{"formula": "trigonal lead bismuth oxide Pb₂BiO₆", "sg": "P-3", "xc": "r²SCAN", "volume per atom [Å³ per atom]": 14.9}
{"formula": "rhombohedral manganese(II) bromide", "sg": "R-3", "xc": "r2SCAN+U+rVV10", "volume per atom [Å³ per atom]": 27.3}
{"formula": "KFeO2", "sg": "I-42d", "case": "(110) surface", "xc": "r²SCAN", "ionization energy [eV]": 4.07}
{"formula": "monoclinic rubidium nitride RbN", "sg": "P2₁/m", "xc": "r²SCAN", "remark": "the magnetic order is undecided", "net magnetization [μ_B/atom]": 0.00}
{"formula": "CuAgBi", "sg": "P1", "xc": "r2SCAN+rVV10", "mass density [g/cm^3]": 9.92, "signed distance to the hull of all other phases (positive above) [meV atom⁻¹]": 37, "cohesive energy [eV per atom]": 3.25, "Fermi-level density of states [per eV per atom]": 0.26}
{"formula": "orthorhombic ReFe₄ intermetallic", "sg": "Fmmm", "xc": "r²SCAN", "mass density [g/cm^3]": 10.86, "cohesive energy [eV per atom]": 5.20, "Fermi-level density of states [per eV per atom]": 0.64}
{"formula": "tetragonal niobium silicide Nb₄Si", "sg": "P4/nbm", "xc": "r²SCAN", "volume per atom [Å³ per atom]": 17.2}
{"formula": "tetragonal samarium cobalt germanide SmCoGe", "sg": "P4/nmm", "xc": "r²SCAN", "mass density [g/cm^3]": 8.02, "signed distance to the hull of all other phases (positive above) [meV atom⁻¹]": 11, "Fermi-level density of states [per eV per atom]": 0.30}
{"formula": "Sr2Mg3O5", "sg": "P-1", "xc": "r²SCAN", "volume per atom [Å³ per atom]": 12.8}
{"formula": "monoclinic strontium scandium indium antimonide Sr₃ScInSb₄", "sg": "P2/m", "xc": "r²SCAN", "formation enthalpy [eV per atom]": -1.03}
{"formula": "orthorhombic yttrium magnesium oxide Y₂MgO₄", "sg": "Pbca", "xc": "r²SCAN", "volume per atom [Å³ per atom]": 12.8}
{"formula": "triclinic TaC₂O₆", "sg": "P1", "xc": "r2SCAN+rVV10", "net magnetization [μ_B/atom]": 0.00}
{"formula": "orthorhombic silver iron fluoride AgFe₄F₁₄", "sg": "Pnnm", "xc": "r2SCAN+U", "net magnetization [μ_B/atom]": 0.00}
{"formula": "monoclinic NaAlVO₄F", "sg": "C2/c", "xc": "G0W0 with the Bethe-Salpeter equation (from r2SCAN)", "lowest direct excitonic transition energy from G₀W₀ and the Bethe–Salpeter equation [eV]": 3.76, "calculated electron–hole binding energy counted in the optical gap E_opt [eV]": 2.36}
{"formula": "monoclinic copper platinum chromium sulfide CuPt₃CrS₅", "sg": "C2/m", "xc": "r2SCAN+rVV10", "mass density [g/cm^3]": 8.02, "signed distance to the hull of all other phases (positive above) [meV atom⁻¹]": 82, "cohesive energy [eV per atom]": 4.71}
{"formula": "trigonal Hf₄Fe₇Co intermetallic", "sg": "P-3m1", "xc": "r²SCAN", "elastic shear modulus [GPa]": 87, "E [GPa]": 219}
{"formula": "monoclinic ZnAl₂SiN₄", "sg": "P2₁", "xc": "r²SCAN", "net magnetization [μ_B/atom]": 0.00}
{"formula": "ThHf2Fe9", "sg": "P63/mmc", "case": "(0001) surface", "xc": "r²SCAN", "surface energy [J/m²]": 2.06}
{"formula": "orthorhombic calcium nickel gold arsenide CaNiAu₅As₃", "sg": "Cmc2₁", "xc": "r²SCAN", "formation enthalpy [eV per atom]": -0.22}
{"formula": "triclinic nickel scandium oxide NiSc₃O₆", "sg": "P1", "xc": "r2SCAN+U", "mass density [g/cm^3]": 4.26, "signed distance to the hull of all other phases (positive above) [meV atom⁻¹]": 48}
{"formula": "Sr4CaO5", "sg": "I4/m", "xc": "diffusion Monte Carlo on cohesion (with LDA's fixed nodes)", "diffusion Monte Carlo cohesive energy [eV per atom]": 5.27}
{"formula": "rhombohedral Be₄SiC₃", "sg": "R-3m", "xc": "r²SCAN", "mass density [g/cm^3]": 2.95, "signed distance to the hull of all other phases (positive above) [meV atom⁻¹]": 249, "cohesive energy [eV per atom]": 5.38}
{"formula": "monoclinic ferric oxide", "sg": "C2/m", "lab value": "Fe2O3 (corundum-type alpha, R-3c): highest zone-centre phonon = 610 cm⁻¹ (powder, Raman spectroscopy)", "xc": "harmonic phonons (r2SCAN+U+rVV10, with PBEsol+U's Born charges)", "softest zone-centre optic mode frequency (r²SCAN+U, negative when imaginary) [cm⁻¹]": 96, "highest Γ-point phonon frequency without LO-TO splitting (r2SCAN+U) [cm⁻¹]": 572, "minimum phonon frequency over cell-doubling q-points calculated with r2SCAN+U (negative values indicate imaginary modes) [cm⁻¹]": -66, "lowest phonon frequency ω_min in r2SCAN+U (negative if imaginary, otherwise set to 0) [cm⁻¹]": -66, "phonon ω_max (r2SCAN+U) [cm⁻¹]": 707}
{"formula": "orthorhombic LiNiSiO₄", "sg": "Pnma", "xc": "r2SCAN+U", "remark": "the magnetic order is undecided", "net magnetization [μ_B/atom]": 0.14}
{"formula": "BeAlVO4", "sg": "Pnma", "xc": "r2SCAN+U", "largest site-resolved magnetic moment [Bohr magnetons]": 1.56, "magnetic polarization J [T]": 0.00, "energy advantage of parallel spin alignment over the best alternative arrangement [meV per magnetic atom]": -2}
{"formula": "triclinic copper metavanadate", "sg": "P-1", "xc": "r2SCAN+U", "mass density [g/cm^3]": 3.96, "signed distance to the hull of all other phases (positive above) [meV atom⁻¹]": -3}
{"formula": "trigonal Nb₄Mn₆ZnAl intermetallic", "sg": "P-3m1", "xc": "r²SCAN", "volume per atom [Å³ per atom]": 14.8}
{"formula": "triclinic tin molybdenum telluride Sn₂MoTe₅", "sg": "P-1", "xc": "r2SCAN+rVV10", "volume per atom [Å³ per atom]": 30.0}
{"formula": "cubic lanthanum rhodium hydride LaRhH₃", "sg": "Pm-3m", "xc": "r²SCAN", "volume per atom [Å³ per atom]": 10.9}
{"formula": "cubic titanium(III) oxide (310) surface", "sg": "Im-3m", "xc": "r²SCAN", "surface energy [J/m²]": 1.01}
{"formula": "CrNbO5", "sg": "P21/c", "xc": "r2SCAN+U+rVV10", "remark": "the magnetic order is undecided", "net magnetization [μ_B/atom]": 0.14}
{"formula": "BaAg2MnO6", "sg": "P1", "xc": "r²SCAN", "mass density [g/cm^3]": 5.68, "signed distance to the hull of all other phases (positive above) [meV atom⁻¹]": 27, "cohesive energy [eV per atom]": 4.16, "Fermi-level density of states [per eV per atom]": 0.28}